Computed values

| Compound | Symmetry | Case | Method | Remark | Result | experiment |
|---|---|---|---|---|---|---|
| Al₂GaY₃N₆ | P3m1, trigonal | - | MACE-MPA-0 (machine-learned potential) | - | lowest Γ-point phonon frequency excluding acoustic modes (imaginary reported as negative) 32.70 cm^-1 | - |
| Ti4CuGaC2 | P-6m2 | - | optB86b-vdW | - | DOS within ~0.2 eV of E_F 0.721 states/eV per atom | - |
| Li₂Ta₃ | I4/mmm, tetragonal | - | r2SCAN | - | DOS within ~0.4 eV of E_F 0.709 states/eV per atom | - |
| YLaO₃ | P6̄m2, hexagonal | - | HSE06 | - | calculated smallest direct gap 3.511 eV | - |
| CdMg3SeTe3 | Amm2 | - | r²SCAN+SOC | - | electron effective mass 0.18 m0 | - |
| CuAuAgSbSe₄ | I4̄, tetragonal | - | r2SCAN | - | ΔH_f -0.10 eV/atom | - |
| YP₅ | P2₁/m, monoclinic | under uniaxial strain of +0.8% in the [010] direction | PBEsol | - | ΔE vs. the undeformed cell 0.584 meV per atom; axial stress under uniaxial loading (tensile positive) 1.199 GPa | - |
| AlZn₂Hg₃ | Cmmm, orthorhombic | - | PBEsol | - | volume per atom 19.1 Å^3/atom | - |
| ordered CdS₀.₅Se₀.₂₅Te₀.₂₅ | I4̄2m, tetragonal | - | SevenNet-l3i5 (machine-learned potential) | - | elastic stiffness coefficient c44 19.80 GPa; Poisson's ratio (Voigt–Reuss–Hill average) 0.363; polycrystalline longitudinal sound velocity 3.606 km s⁻¹; polycrystalline transverse sound velocity 1.673 km s⁻¹; Debye temperature Θ_D from the average sound velocity 181.7 K | - |
| B₄PBiSb₂ | R3m, rhombohedral | - | N12 | - | elastic stiffness coefficient c33 264.6 GPa; elastic stiffness coefficient c44 79.86 GPa; Poisson's ratio (Voigt–Reuss–Hill average) 0.176; polycrystalline longitudinal sound velocity 5.867 km s⁻¹; polycrystalline transverse sound velocity 3.678 km s⁻¹; Debye temperature Θ_D from the average sound velocity 472.0 K | - |
| TaHfVC₃ | Imm2, orthorhombic | - | AM05 | - | DOS within ~0.2 eV of E_F 0.379 states/eV per atom | - |
| Pb₆S₃Se₂Te | P3m1, trigonal | - | r2SCAN | - | lowest Γ-point phonon frequency excluding acoustic modes (imaginary reported as negative) 19.94 cm^-1 | - |
| Li₃Ba₂Ge | R3̄m, rhombohedral | at the lattice parameters of Ba₂Mg₃Ge | SCAN+rVV10 | - | DOS within ~0.2 eV of E_F 1.068 states/eV per atom | - |
| SnGa₂ZnAs₄ | I4̄2m, tetragonal | - | PBEsol | doubtful | lattice thermal conductivity perpendicular to the c axis at 300 K 18.97 W/m·K | - |
| L12 Au₃Ni | - | - | EAM (force field) | - | volume per atom 15.6 Å^3/atom | - |
| Zn2SnSe4 | I-4 | - | r²SCAN+D3(BJ) | doubtful | ⟨ε_∞⟩ 7.228; n_avg (long-wavelength limit, mean over directions) 2.689 | - |
| Ti3VC2N2 | Cmmm | - | GFN1-xTB (tight binding) | - | incompressibility 250 GPa | - |
| AlCr₅ | P4/mmm, tetragonal | - | PET-OMat-S (machine-learned potential) | - | volume per atom 12.5 Å^3/atom | - |
| SnGeSi₄ | P3m1, trigonal | under uniaxial strain of -1.6% in the [0001] direction | HSE06 | doubtful | calculated smallest direct gap 0.420 eV | - |
| AgPO₃ | C2/m, monoclinic | - | PET-OMAD-S (machine-learned potential) | - | volume per atom 10.9 Å^3/atom | AgPO3 (P21/c): volume 13.24 Å³/atom (293 K, diffraction) |
| Nb₂Ca₂O₇ | Cmc2₁, orthorhombic | - | r²SCAN+rVV10 | - | ΔH_f -3.22 eV/atom | Nb2Ca2O7 (P21): formation enthalpy -3346 kJ/mol (298.15 K) |
| BiSb₃S₄Te₂ | Cm, monoclinic | under uniaxial strain of +2% in the [010] direction | r²SCAN+D3(BJ) | - | volume per atom 27.7 Å^3/atom | - |
| RbMg4P2Bi | P4/mmm | - | PET-OMat-S (machine-learned potential) | without LO-TO splitting | highest Γ-point phonon frequency 311 cm^-1 | - |
| Sr4SeS3 | Cmmm | - | LDA+SOC | - | volume per atom 26.5 Å^3/atom | - |